| crystal | space group | case | experiment | theory | remark | result |
|---|---|---|---|---|---|---|
| Sr3SnTi2O9 | Cmmm | +2.4% biaxial (001) strain at constant perpendicular cell length | - | PBEsol | - | calculated smallest direct gap 2.477 eV |
| AuCu2Pt | F-43m | - | - | EAM (force field) | - | elastic constant C11 119.1 GPa; elastic constant C12 152.9 GPa; elastic constant C44 66.18 GPa |
| TiNiSn | Amm2 | - | TiNiSn (F-43m): volume = 17.44 Å³/atom (diffraction) | LDA | - | volume 15.8 Å³ per atom |
| delta′-NbN | P63/mmc | -0.8% biaxial strain in the (0001) plane | - | PBEsol | without LO-TO splitting | highest zone-center phonon 670 cm⁻¹ |
| CdZnF4 | I41/a | - | - | PBE | - | density 5.326 g/cm³; mean distance to the nearest neighbour 2.025 Å; lattice constant a 5.325 Å; lattice constant c 11.16 Å; mean distance from the Cd site to its 8 nearest neighbours 2.375 Å |
| cubic BAs | F-43m | - | smallest direct gap = 4.12 eV (298 K, ellipsometry) | HSE06 | - | calculated smallest direct gap 4.173 eV |
| high quartz (SiO2) | - | - | SiO2 (phase not stated): band gap = 9.0 eV (indirect) | HSE06 | - | calculated band gap 7.50 eV |
| CdSn2O3 | P4/nmm | lattice parameters set to MgSn2O3 values | - | rev-vdW-DF2 | - | density of states within about 0.4 eV of the Fermi level 0.203 states/eV per atom |
| Hf6TaCr3B8 | P6/mmm | - | - | PBE | - | formation energy -0.64 eV per atom |
| ZrGeO4 | Cmmm | lattice parameters set to TiGeO4 values | - | PET-OMat-S (machine-learned potential) | - | lowest optical phonon at the zone centre (negative if imaginary) -98.13 cm⁻¹ |
| NaCrSe2 | C2/m | under 1 GPa | NaCrSe2 (R-3m) at ambient pressure: ordered moment = 2.3 μB (for Cr, neutron diffraction) | mBJ | not the ground state | hole mass (harmonic mean over directions) 0.535 m_e; largest spin moment on one atom 2.754 μB |
| PbSnSTe | C2/m | -1% uniaxial strain along [010] | - | PBE | doubtful: the gap is so narrow that the bands may be crossed or inverted | calculated band gap 0.09 eV |
| Ge2Bi2SeSTe3 | Cm | - | - | PBEsol | - | lattice constant a 13.15 Å; lattice constant b 5.925 Å; lattice constant c 9.367 Å; density 6.736 g/cm³; mean distance to the nearest neighbour 2.727 Å; β of the conventional cell 134.5 ° |
| PbBr2 | - | 2D form | - | r²SCAN | - | calculated band gap 3.15 eV |
| Mn2SeSO8 | Amm2 | - | - | LDA | - | hole mass (harmonic mean over directions) 1.106 m_e; largest spin moment on one atom 4.769 μB |
| Nb2TaCN2 | I4mm | - | - | SevenNet-l3i5 (machine-learned potential) | - | elastic constant C44 68.28 GPa; Poisson's ratio (Hill average) 0.329; longitudinal speed of sound in a polycrystal 6.451 km/s; transverse speed of sound in a polycrystal 3.260 km/s; elastic Debye temperature 487.0 K |
| Li2BaTa2O7 | I4/mmm | lattice parameters set to Li2SrTa2O7 values | - | PBEsol | - | static dielectric constant 40.2 |
| LaInN2 | P4/mmm | - | - | PBEsol+D3 | - | density of states within about 0.2 eV of the Fermi level 0.331 states/eV per atom; mean Fermi velocity 3.086 10⁵ m/s |
| rutile MoO2 | - | initial space group P21/c | - | PBEsol | - | calculated band gap 0.00 eV |
| Sr2TiNbO6 | P4/mmm | lattice parameters set to Sr2ZrNbO6 values | - | PBEsol | - | mean distance to the nearest neighbour 2.187 Å; mean distance from the Ti site to its 6 nearest neighbours 2.039 Å |
| TaNb2C3 | P-3m1 | - | - | AM05 | - | density of states within about 0.2 eV of the Fermi level 0.341 states/eV per atom |
| LiBiHf2O6 | C2/m | +1.6% equibiaxial strain in (001) | - | HSE06@PBE | - | calculated band gap 4.41 eV |
| B4N3Sb | Amm2 | - | - | r²SCAN+rVV10 | - | formation energy -0.03 eV per atom |
| zinc-blende HfC | - | +1.5% [001] uniaxial strain | - | PBE | doubtful: the gap is so narrow that the bands may be inverted | hole mass (harmonic mean over directions) 0.693 m_e |